First-principles data

Task: estimate the DFT (PBE) result for K2CdSiSe4 [I-4, no. 82].
Answer: C11 47.97 GPa, C12 17.06 GPa, C13 17.84 GPa, C33 19.14 GPa and C44 10.83 GPa

Task: estimate the SCAN result for Cs2SbNbO6 [P4/mmm] (remark: doubtful: it includes the strain energy of another functional's geometry).
Answer: formation enthalpy -2.0 eV atom⁻¹

Task: estimate the DFT (PBEsol) result for MgAl3 [Cmmm, no. 65].
Answer: volumetric mass density 2.501 g/cm3, avg. NN distance rNN 2.890 angstrom, lattice parameter a 5.780 angstrom, lattice constant b 8.256 angstrom, unit cell dimension c 2.929 angstrom and average distance from the Al site to its 12 nearest neighbors 2.913 angstrom

Task: estimate the RPBE result for YAH (YAlO3).
Answer: atomic volume 12 Å³/atom
Experiment gives it a volume of 12.34 Å³/atom (diffraction).